DFT results

Task: estimate the AK13 result for NiCr2SnO6 in R3 (+1.5% biaxial strain in the (11-20) plane).
Answer: largest on-site spin moment 3.002 μ_B

Q: What does r2SCAN-L give for LiTiNO in Pmmn?
A: The hole effective mass m_h* harmonically averaged over directions is 0.388 m0.

Q: What does DFT (r2SCAN) give for Ni2Cu in P2/m (remark: doubtful: it includes the strain energy of another functional's geometry)?
A: The formation energy from the elements is 0.05 eV/atom.

Q: What does HSE06+BSE give for Na₂CdBr₄ in Cmmm, orthorhombic (uniaxial strain ε = -2.25% along [001])?
A: The binding energy of the first direct exciton is 0.791 eV, the 589 nm reflectivity is 10.92 % and the n(589 nm) is 1.987.

Q: What does DFT (r2SCAN) give for Sc₂NbSb in P4/mmm, tetragonal?
A: The formation energy from the elements is -0.39 eV/atom.

Task: estimate the rVV10 result for C₃₂H₁₆O₆ in P2₁/c, monoclinic.
Answer: lowest Γ-point phonon frequency excluding acoustic modes (imaginary reported as negative) 11.14 cm-1

Q: What does hybrid DFT (HSE06) give for Cd₃GeTe₄ in Pm3̄m, cubic?
A: The B_0 is 53 GPa.

Task: estimate the LAK result for IrNiSi4 in R-3m (-0.8% uniaxial strain along [0001]).
Answer: electronic density of states near the Fermi level (within about 0.2 eV) 0.177 states/eV per atom

Task: estimate the r2SCAN-L result for HfMnCoPt in Pmmm, orthorhombic.
Answer: electronic density of states near the Fermi level (within about 0.2 eV) 0.477 states/eV per atom, mean Fermi velocity ⟨v_F⟩ 3.959 10⁵ m/s, spin polarisation near the Fermi level -78.96 % and largest on-site spin moment 3.282 μ_B

Task: estimate the DFT (r2SCAN) result for Ag₂AlTlS₄ in I4̄, tetragonal.
Answer: mass per unit volume 5.116 g cm⁻³, mean distance to the closest neighbouring atom 2.372 Å, lattice parameter a 5.829 Å, lattice constant c 10.99 Å and average nearest-neighbor distance at the 4-coordinate Al site 2.260 Å

Task: estimate the EAM (force field) result for Ta₃FePd in Cmme, orthorhombic.
Answer: G_VRH 47.72 GPa, aggregate Young's modulus Y (VRH) 130.9 GPa, ν (Hill average) 0.371, polycrystalline longitudinal sound velocity 4.024 km s⁻¹, transverse wave speed c_T in a polycrystalline solid 1.819 km s⁻¹ and Θ_D (elastic) 241.2 K

Task: estimate the TASK result for Ga₂Al₄As₃Sb₃ in P3m1, trigonal.
Answer: median energy of optical excitations 4.920 eV

Q: What does HSE06+D3 give for Xe in Im-3m (+2.4% shear strain between [001] and [110]) (remark: doubtful: two programs disagree under rVV10)?
A: The distance from xenon to the closest atom in its first coordination shell is 4.508 Å and the distance from Xe to its farthest first-shell neighbor is 4.612 Å.

Q: What does MACE-MPA-0 (machine-learned potential) give for BaFeRhO₆ in P312, trigonal (remark: without LO-TO splitting)?
A: The top zone-centre optical mode is 575 cm-1.

Q: What does r2SCAN+rVV10 give for ordered ZrSe₁.₂Te₀.₈ in P3̄m1, trigonal ((0001)-plane biaxial strain: +1%)?
A: The atomic volume is 28.1 Å3/atom.

Task: estimate the hybrid DFT (HSE06) result for TaGeW₂Si₂ in Amm2, orthorhombic (under 10 GPa pressure).
Answer: electronic density of states near the Fermi level (within about 0.2 eV) 0.434 states/eV per atom

Q: What does DFT (r2SCAN) give for Sr3GeO in Pnma (+1.5% biaxial strain in the (001) plane)?
A: The lattice parameter a is 7.273 Å, the unit-cell parameter b is 10.28 Å, the lattice constant c is 7.075 Å, the mass per unit volume is 4.415 g cm⁻³, the mean distance to the closest neighbouring atom is 2.704 Å and the distance from oxygen to the closest atom in its first coordination shell is 2.572 Å.
Experiment gives Sr3GeO (Pnma) a = 7.15, b = 10.1, c = 7.13 Å (X-ray diffraction, on the paper's own axes).

Q: What does hybrid DFT (HSE06) give for GaAl₆BN₈ in P3m1, trigonal?
A: The mass per unit volume is 3.690 g cm⁻³, the mean distance to the closest neighbouring atom is 1.826 Å, the lattice parameter a is 3.060 Å, the lattice constant c is 19.68 Å and the average nearest-neighbor distance at the 4-coordinate Ga site is 1.914 Å.

Q: What does r2SCAN+rVV10 give for ordered YSc₀.₅Ga₀.₅N₂ in Pmmm, orthorhombic?
A: The m_e* is 0.23 m0.

Task: estimate the TASK result for PdS₂Br₆ in P1̄, triclinic (under 8 GPa pressure).
Answer: m_e* 0.45 m0

Task: estimate the DFT-PBEsol result for SnGe₅ in P2₁/m, monoclinic ((001)-plane biaxial strain: +1%).
Answer: atomic volume 25.1 Å3/atom

Task: estimate the DFT-PBEsol result for CaMgMo₂N₆ in P1, triclinic (remark: doubtful: it relaxed to a cell whose proportions differ from the given one's by over 8%).
Answer: computed lowest direct band-gap energy E_dir 0.344 eV

Task: estimate the DFT (LDA) result for Mg₂Sc₆O in Fm3̄m, cubic ((001)-plane biaxial strain: -1.2%).
Answer: electronic density of states near the Fermi level (within about 0.2 eV) 1.157 states/eV per atom

Q: What does hybrid DFT (HSE06) give for Au₅NiBi in P4/mmm, tetragonal (remark: doubtful)?
A: The G_VRH is 28.78 GPa, the aggregate Young's modulus Y (VRH) is 79.45 GPa and the ν (Hill average) is 0.380.